- Ti2Ru7 intermetallic (space group Fmmm, orthorhombic): CHGNet 0.3.0 (machine-learned potential) volume 14.9 Å3/atom
- Ni3AlSi2 (nickel aluminum silicide) (space group P4/mmm, tetragonal), at a pressure of 2.5 GPa: HSE06 density of states N(E) averaged over approximately E_F ± 0.2 eV 0.165 states/eV per atom
- SnZnO2 (tin zinc oxide) (space group P21/m, monoclinic), at a pressure of 5 GPa: HSE06@PBE calculated bandgap energy 1.19 eV
- TiTa2WS8 (titanium tantalum tungsten sulfide) (space group P2/m, monoclinic): r2SCAN+D3(BJ) density of states N(E) averaged over approximately E_F ± 0.4 eV 0.453 states/eV per atom, shear modulus (VRH average) 34.62 GPa, E_VRH 83.86 GPa, ν_VRH 0.211
- ordered KTaSe1.5S0.5 (space group P3m1, trigonal): MS-B86bl (remark: doubtful) electron effective mass m* 0.75 m_0
- CH7Ga3O (space group P-1), -3.6% biaxial strain in the (010) plane: TASK (remark: doubtful) electron effective mass m* 4.94 m_0
- Ca2GeS3 (space group C2/c, monoclinic): SevenNet-l3i5 (machine-learned potential) (remark: without LO-TO splitting) highest phonon wavenumber at q = 0 (without LO–TO splitting) 248 cm^-1
- Au2CoSn intermetallic (space group F-43m, cubic): HSE06 density of states N(E) averaged over approximately E_F ± 0.2 eV 0.187 states/eV per atom, spin polarization around the Fermi energy -3.12 %, largest single-site spin moment (m_max) 2.026 Bohr magnetons
- Ag4ZnCdO8 (space group F-43m), on the lattice of Cu4ZnCdO8: optB88-vdW (remark: doubtful: the cells may be in different spin or electronic states, so their differences needn't come from the stated change) density of states N(E) averaged over approximately E_F ± 0.4 eV 0.894 states/eV per atom
- carbon ditelluride (CTe2) (space group Cmce, orthorhombic), at a pressure of 3 GPa: HSE06+D3(BJ) density of states N(E) averaged over approximately E_F ± 0.2 eV 0.174 states/eV per atom
- C10H22MnN4O16P4 (space group P-1, triclinic), at a pressure of 5 GPa: HSEsol largest single-site spin moment (m_max) 4.371 Bohr magnetons
- Y3ScAl4O12 (space group Pm): HSE06 compression modulus 215 GPa
- tetraiodomethane (CI4) (space group Cmc21, orthorhombic): optB88-vdW volume 34.8 Å3/atom
- HfWO5 (hafnium tungsten oxide) (space group Pm, monoclinic), biaxial ε_∥ = +2%, (001) plane: HSE06@PBE calculated bandgap energy 3.22 eV
- BaSrHgGe (barium strontium mercury germanide) (space group F-43m, cubic), at the lattice parameters of BaSrHgSn: HSE06 calculated bandgap energy 0.27 eV
- TaTi3Co12 intermetallic (space group Immm, orthorhombic), at a pressure of 3 GPa: r2SCAN (remark: doubtful) density of states N(E) averaged over approximately E_F ± 0.4 eV 0.801 states/eV per atom, spin polarization around the Fermi energy -66.59 %, largest single-site spin moment (m_max) 1.553 Bohr magnetons
- InGaS2Se (space group Cm): HSE06 ΔH_f -0.68 eV per atom
- MnFe2PtPd2 intermetallic (space group P4mm, tetragonal), at the lattice parameters of MnFe2PtNi2: HSE03 magnetic moment per atom 0.00 μB per atom
- Ti3S5Te (space group P31m): LDA density of states N(E) averaged over approximately E_F ± 0.2 eV 0.271 states/eV per atom
- ordered PbZr0.5Ti0.5O3 (space group P4/mmm, tetragonal): MACE-MPA-0+D3(BJ) (machine-learned potential) lowest zone-centre optic mode frequency (negative when imaginary) -199.6 cm^-1
- Hf3O (space group P-31c): MS-B86bl density of states N(E) averaged over approximately E_F ± 0.4 eV 0.404 states/eV per atom
- C8H10N14O4 (space group P-1, triclinic), biaxial ε_∥ = -2%, (001) plane: rVV10 calculated bandgap energy 1.70 eV
- Au4AgGa intermetallic (space group Cmmm, orthorhombic): r2SCAN+rVV10 ΔH_f -0.05 eV per atom
- La2RhPt3Sn4 intermetallic (space group P-4m2, tetragonal), at a pressure of 2 GPa: BLYP volume 24.0 Å3/atom
- Sn2TiS3Te3 (space group P3m1, trigonal): r2SCAN+rVV10 mass density 5.341 g/cm³, mean distance d_avg of the 3 nearest atoms from the Ti site 2.449 angstrom
- CsCl-type uranium monoarsenide: mTASK magnetic moment per atom 1.49 μB per atom
- NiAg2Mn2O6 (nickel silver manganese oxide) (space group R3, rhombohedral), at a pressure of 2 GPa: PBEsol magnetic moment per atom 0.18 μB per atom
- CaCu4P2 (calcium copper phosphide) (space group Cmmm, orthorhombic): PET-MAD-S 1.6 (machine-learned potential) volume 14.3 Å3/atom
- β-trilithium tantalate, at a pressure of 2.5 GPa: r2SCAN volume 9.1 Å3/atom; vs experiment: Li3TaO4 (C2/c) at ambient pressure: volume 9.43 Å³/atom (293 K, diffraction)
- LaScPtFeZn4 (space group Amm2, orthorhombic): PBEsol magnetic moment per atom 0.21 μB per atom
- MgPd5Sn intermetallic (space group P4/mmm, tetragonal): r2SCAN ΔH_f -0.47 eV per atom
- ZrTiO4 (space group P-421m), -1% uniaxial strain along [001]: LDA harmonic average of the effective mass of holes over crystal directions 2.505 m_0